Simulation summary

crystal	space group	functional	volume [Å³/atom]	experiment
CoNi2Sn4	C2/m, no. 12	r²SCAN	17.6	-
CaF5Fe	P2_1/c, no. 14	r²SCAN	14.2	volume = 14.11 Å³/atom (diffraction)